Computed values

DFT (PBEsol) run on Na₃TeO₃F₃ (R3), pressure: 6 GPa finished: volume = 12.2 Å³/atom
BEEF-vdW run on cubic NbC finished: volume = 11.3 Å³/atom; vs observed: volume 11.16 Å³/atom (diffraction)
DFT (r2SCAN) run on Nb₂LaCaO₆ (R32) finished: volume = 12.8 Å³/atom
DFT-LDA run on Ga4AlP3Sb2 (R3m) finished: volume = 22.9 Å³/atom
DFT (PBEsol) run on Zn₅Sr (P6/mmm) finished: volume = 18.9 Å³/atom; vs observed: Zn5Sr (Pnma): volume 19.59 Å³/atom (diffraction)
DFT (PBEsol) run on Hf4SnC2As (P-6m2) finished: volume = 16.2 Å³/atom
PET-MAD-S 1.6 (machine-learned potential) run on Zn₃HgCd₃Se₇ (R3m) finished: volume = 26.3 Å³/atom
r2SCAN+SOC run on ScHf2Ir3 (P4/mmm) finished: volume = 17.1 Å³/atom
DFT-LDA run on rutile-type IrO₂, uniaxial [100] strain of +1% finished: volume = 10.4 Å³/atom; vs observed: unstrained IrO2 (P42/mnm): volume 10.68 Å³/atom (diffraction)
hybrid DFT (HSE06) run on Hf4Au4InGa3 (P-43m), at 1 GPa finished: volume = 20.5 Å³/atom
DFT (r2SCAN) run on Ag₂BaSiS₃Se (Cm) finished: volume = 23.9 Å³/atom
hybrid DFT (HSE06) run on InBa₃O₅ (I4/mcm) finished: volume = 18.2 Å³/atom
DFT (r2SCAN) run on Ba2AgAuP2 (P-6m2) finished: volume = 26.0 Å³/atom
BEEF-vdW run on AlGa₂Ir₃ (P4/mmm) finished: volume = 14.2 Å³/atom
hybrid DFT (HSE06) run on Cu₄Au (I4/m) finished: volume = 13.2 Å³/atom
DFT (PBEsol) run on InZr₂N (R3̄m) finished: volume = 17.0 Å³/atom